Zr2Mo2CN3 (space group Imm2); SOGGA; density of states N(E) averaged over approximately EF ± 0.2 eV: 0.449 states/eV per atom
SrCa3Po4 (space group Pm-3m); vdW-DF-C09; average volume per atom: 35.0 Å3/atom
ReSn3S2Se6 (space group P3m1); rev-vdW-DF2; average volume per atom: 24.1 Å3/atom
Ta2N (space group P-31m), +1.5% biaxial strain in the (0001) plane, other dimensions held; r2SCAN; theoretical VBM–CBM gap: 0.00 eV [experiment: unstrained Ta2N (hexagonal, P63/mmc): band gap = 0 eV (metallic, no gap)]
Y2Co2CPb2 (space group C2/m); r2SCAN; average volume per atom: 19.4 Å3/atom
Mo2SnB (space group R3m); PBEsol; density of states N(E) averaged over approximately EF ± 0.2 eV: 0.651 states/eV per atom; average electron speed at the Fermi level: 3.859 10⁵ m/s
mu-W6Fe7; HSEsol; theoretical VBM–CBM gap: 0.00 eV
UAsS (space group P4/nmm); PBEsol; average volume per atom: 19.1 Å3/atom [experiment: volume = 20.18 Å³/atom (diffraction)]
AgZnNbO4 (space group I-4), +0.75% biaxial strain in the (001) plane; r2SCAN; E_strain: 0.084 meV atom⁻¹; mean biaxial stress (tension positive): 0.217 GPa
Au3Cd4 (space group I4/mmm), on the lattice of Au3Ag4; MS-B86bl; density of states N(E) averaged over approximately EF ± 0.2 eV: 0.247 states/eV per atom
SiO2 (space group P6322), -2.4% uniaxial strain along [0001]; TASK; electron effective mass: 0.60 m_e [experiment: SiO2 (amorphous): electron mass = 0.5 m_e (film, tunnelling effective mass, thermally grown thin oxide, Fowler-Nordheim tunnelling)]
Ca5Se4Te (space group I4/m); r2SCAN (remark: doubtful); electron effective mass: 0.39 m_e
SrCa3Rh2Ag2N2 (space group Fmmm); OFR2 (remark: doubtful: it includes the strain energy of another functional's geometry); E_form: -0.57 eV per atom
SnPt2S3Se3 (space group P3m1), -1.6% biaxial strain in the (0001) plane; GW (G₀W₀@PBEsol); theoretical minimum direct band gap: 1.695 eV
PtPdGeSi (space group P4mm); HSE06; density of states N(E) averaged over approximately EF ± 0.2 eV: 0.130 states/eV per atom; polycrystalline shear modulus in the Voigt-Reuss-Hill approximation: 66.36 GPa; E_VRH: 175.8 GPa; elastic modulus C11: 189.2 GPa; elastic modulus C12: 144.6 GPa; elastic modulus C13: 130.8 GPa
ZnSiO3 (space group Cmcm); HSE06; theoretical VBM–CBM gap: 4.87 eV
CoNi2Cu3Al6 (space group Pm), +4.5% biaxial strain in the (001) plane, other dimensions held; PBEsol; net magnetic moment μ: 0.02 Bohr magnetons per atom
CaGeSe2 (space group Fd-3m); PET-OMat-S (machine-learned potential); E_form: -1.06 eV per atom
RuRh2Al3 (space group P-3m1); SevenNet-l3i5 (machine-learned potential) (remark: without LO-TO splitting); maximum zone-center phonon frequency (no LO-TO splitting): 314 cm-1
CdHg2Zn2Te5 (space group R3m); Stillinger-Weber (force field); elastic modulus C44: 14.55 GPa; polycrystalline Poisson's ratio ν (Hill average): 0.333; vL (polycrystal): 3.239 km s⁻¹; polycrystalline shear wave velocity: 1.622 km s⁻¹; elastic-constant Debye temperature TD: 171.6 K
Sc3IrRhGa (space group I4/mmm), on the lattice of Sc3IrRhSn; PBEsol; density of states N(E) averaged over approximately EF ± 0.4 eV: 0.520 states/eV per atom
Ga4Te2SeS (space group R3m); B1WC; theoretical VBM–CBM gap: 1.27 eV
PbFI, ultrathin sheet; r2SCAN (remark: doubtful); hole conductivity effective mass (directional harmonic mean): 0.507 m_e
Ag5Pd3Al (space group Imm2), +1.2% biaxial strain in the (010) plane; r2SCAN; cell length a: 3.926 Å; lattice parameter b: 8.624 Å; lattice parameter c: 8.648 Å; ρ: 10.04 g/cm³; mean distance to the closest neighbouring atom: 2.742 Å; shortest center-to-vertex distance in the Al coordination polyhedron: 2.669 Å